Simulation summary

rhombohedral magnesium zinc telluride (MgZnTe2) in #160, at 0.5 GPa by PBE => calculated energy band gap 1.46 eV
tetragonal Bi2O2S in #139 by PW91 => atomic volume 18.6 Å³/atom
Sn3S2Se4, sheet, +1.6% biaxial strain in its plane by PBEsol => orientationally averaged effective hole mass (harmonic average) 0.405 m_0, E_strain 4.794 meV/atom, mean in-plane 2D stress (positive = tensile) 1.253 N/m
Al4As3P in P-43m by PBE => bulk modulus B_0 71 GPa
L12 Ag3In by rVV10 (remark: without LO-TO splitting) => highest-frequency Γ mode without LO–TO splitting 141 cm-1
alpha-AlO4P by PBE (remark: doubtful: it includes the strain energy of another functional's geometry) => enthalpy of formation -2.52 eV/atom [experiment: formation enthalpy -1734 kJ/mol (298.15 K, HF solution calorimetry of Juza et al.)]
Mo in Fm-3m by PBEsol => calculated density 10.25 g/cc, mean nearest-neighbor separation 2.802 Å, unit cell dimension a 3.962 Å, shortest interatomic distance involving Mo 2.802 Å [experiment: Mo (Im-3m): density 10.22 g/cm³ (at STP)]
Sr2InPO6 in P4/mmm by MACE-MPA-0 (machine-learned potential) => lowest zone-center optical phonon frequency (negative if imaginary) -575.7 cm-1